DFT results

r²SCAN predicts that ordered CuI0.5Br0.5 [C2/m, #12] has an average volume per atom of 28.7 Å3/atom.
r2SCAN+rVV10 gives rock-salt LaAs [Fm-3m, #225] an average volume per atom of 29.4 Å3/atom. When LaAs (Fm-3m) is measured, the volume is 29.09 Å³/atom (diffraction).
r2SCAN+U gives MgTiTeO6 [P312, #149] a magnetic moment per atom of 0.00 μ_B/atom.
r²SCAN gives CeCoB4 [I4/mmm, #139] a shear modulus G of 169.3 GPa and an E-modulus of 398 GPa.
HSE gives PbZnO2(OH)2 [P2_1/c, #14] a calculated band-gap energy of 1.81 eV.
r²SCAN gives TiRh4Al3 [P4/mmm] a calculated band-gap energy of 0.00 eV.
r2SCAN+rVV10 gives CdMoTe2 [Cm] an enthalpy of formation of -0.36 eV atom⁻¹.
r²SCAN predicts that Li7Ti2S6 [R-3, #148] has an average volume per atom of 15.7 Å3/atom.
r²SCAN gives Zr2Cr4Si5 [Ibam, #72] an average volume per atom of 14.1 Å3/atom. Experimentally, it has a volume of 13.99 Å³/atom (diffraction).
r²SCAN predicts that In2B [P2_1/m, #11] has an average volume per atom of 21.8 Å3/atom.
r²SCAN predicts that Ba2OsC2 [Fmmm, #69] has a calculated density of 7.10 g/cm^3, a decomposition energy (negative if stable) of 171 meV/atom, a cohesive energy (E_coh) of 5.40 eV atom⁻¹ and a DOS(EF) of 0.37 per eV per atom.
r²SCAN gives spinel CuRh2Se4 (311) a γ_surf of 0.78 J m-2.